Compound & Space group & System & Theory & Remark & V/N [Å3/atom] & measured \\
\hline
Cs6CuAgO2 & P-6m2 & -1% biaxial strain in the (0001) plane & PET-OMat-S (machine-learned potential) & - & 42 & - \\
cinnabar HgTe & - & - & PET-OMat-S (machine-learned potential) & - & 34 & HgTe (F-43m): volume 34.01 Å³/atom (diffraction) \\
ScSn2TaO6 & Pmm2 & - & DFT-PBE & - & 14 & - \\
TiVGe4 & F222 & +2% uniaxial strain along [010] & PET-OMat-S (machine-learned potential) & - & 16 & - \\
Ni4AlAs3 & P-3m1 & P-3m1 order with 25% unlike pairs & SevenNet-0 (machine-learned potential) & - & 14 & - \\
NiAs2V2O8 & P2_1/c & - & PBE+U & - & 13 & - \\
Li2NbBiO6 & R3 & - & DFT-PBEsol & - & 12 & - \\
dolomite-type CaB2SnO6 & - & at 12 GPa & optB88-vdW & - & 10 & CaB2SnO6 (R-3) at ambient pressure: volume 10.96 Å³/atom (diffraction) \\
Co2CuNi & Cmmm & - & DFT-PBEsol & - & 11 & - \\
TaWMo2 & P2/m & +2% biaxial strain in the (001) plane & DFT-PBE & - & 17 & - \\
In3GaO6 & R32 & - & SevenNet-0+D3(BJ) (machine-learned potential) & - & 12 & - \\
CuO & P42/mmc & +3% biaxial strain in the (001) plane & MACE-MPA-0 (machine-learned potential) & - & 12 & unstrained CuO (C2/c): volume 10.13 Å³/atom (diffraction) \\
W2Mo2S3Te5 & Pm & - & r²SCAN+D3(BJ) & - & 23 & - \\
TiN & F-43m & - & optB88-vdW & - & 12 & TiN (Fm-3m): volume 9.49 Å³/atom (diffraction) \\
rock-salt PbSe & - & - & MS2 & - & 29 & volume 28.71 Å³/atom (diffraction) \\
MgZnO2 & P3m1 & +2% biaxial strain in the (0001) plane & PBEsol+D3 & doubtful: it relaxed to a cell whose proportions differ from the given one's by over 8% & 11 & - \\
schiavinatoite (BNbO4) & - & - & DFT-PBEsol & - & 9 & volume 8.81 Å³/atom (diffraction) \\
TaNbN2 & P-6m2 & - & PET-OMAD-S (machine-learned potential) & - & 11 & - \\
SnSi2O6 & C222 & at 2 GPa & DFT-PBEsol & - & 16 & - \\
Mn3RhN & Pm-3m & +1.2% biaxial strain in the (001) plane & DFT-PBEsol & doubtful & 10 & - \\
NaAgClBr & R3m & +3% biaxial strain in the (0001) plane & DFT-r2SCAN & - & 24 & - \\
Sc2PbS4 & Pnma & - & PET-OMAD-S (machine-learned potential) & - & 21 & volume 21.40 Å³/atom (diffraction) \\
ScAgC2 & P4/nmm & at 4 GPa & DFT (LDA) & - & 12 & - \\
HgS & P6_3mc & +2% uniaxial strain along [11-20] & Stillinger-Weber (force field) & - & 25 & unstrained HgS (F-43m): volume 25.05 Å³/atom (diffraction) \\